silver antimony ditelluride (AgSbTe2) (Fd-3m)
functional: r²SCAN
ΔHf: -0.10 eV atom⁻¹
measured: AgSbTe2 (Fm-3m): formation enthalpy = -44.5 kJ/mol (298 K, EMF)

Re6CN (P-6m2)
functional: r²SCAN
ΔHf: 0.07 eV atom⁻¹

Mo2Li3N4 (P-6m2)
functional: r²SCAN
ΔHf: -0.74 eV atom⁻¹

magnesium dibromide (MgBr2) (P42/mnm)
functional: HSE06
ΔHf: -1.59 eV atom⁻¹
measured: MgBr2 (hexagonal, P-3m1): formation enthalpy = -524.3 kJ/mol (298 K)

CuMg9O10 (C2/m)
functional: r2SCAN+U
ΔHf: -2.80 eV atom⁻¹

CuTeSeI (P21/c)
functional: r2SCAN+rVV10
ΔHf: -0.15 eV atom⁻¹

SnP2Se3S3 (R3)
functional: r2SCAN+rVV10
ΔHf: -0.30 eV atom⁻¹

VB2O5 (C2)
functional: r2SCAN+U
ΔHf: -2.50 eV atom⁻¹

Al3IrRe2Ge2 (P4mm)
functional: r²SCAN
ΔHf: -0.34 eV atom⁻¹

indium tribromide (InBr3) (P-3)
functional: r²SCAN
ΔHf: -0.97 eV atom⁻¹
measured: InBr3 (C2/m): formation enthalpy = -428.8 kJ/mol (at 298 K)

Cu3NaO4 (Pm-3n)
functional: r²SCAN
ΔHf: -0.93 eV atom⁻¹

BeSiS3 (C222)
functional: r2SCAN+rVV10
ΔHf: -0.89 eV atom⁻¹

ScMg2S3 (P-3m1)
functional: r2SCAN+rVV10
ΔHf: -1.84 eV atom⁻¹

Cu3Au3Nb2Se8 (R3m)
functional: HSE06
ΔHf: -0.55 eV atom⁻¹

Cu4Nb5Zr2Sc (P4/mmm)
functional: r²SCAN
ΔHf: -0.09 eV atom⁻¹

Zr7GaN8 (Fm-3m)
functional: r²SCAN
ΔHf: -1.63 eV atom⁻¹

ScAl3N4 (Amm2)
functional: r²SCAN
ΔHf: -1.57 eV atom⁻¹

Sn2Zn3Cs2 (I213)
functional: HSE06
ΔHf: -0.07 eV atom⁻¹

GaSn2Ge2 (I-4)
functional: r2SCAN+rVV10
ΔHf: 0.08 eV atom⁻¹

Zn2TiGeN4 (Pc)
functional: r²SCAN
ΔHf: -0.68 eV atom⁻¹

RuNiTaB2 (Imm2)
functional: r²SCAN
ΔHf: -0.56 eV atom⁻¹

IrLi2 (P6/mmm)
functional: r²SCAN
ΔHf: -0.22 eV atom⁻¹

BiCa4O4 (I4/mmm)
functional: rev-vdW-DF2
ΔHf: -2.70 eV atom⁻¹

tri-α-PbO2-type zinc tantalate
functional: r2SCANh
ΔHf: -2.81 eV atom⁻¹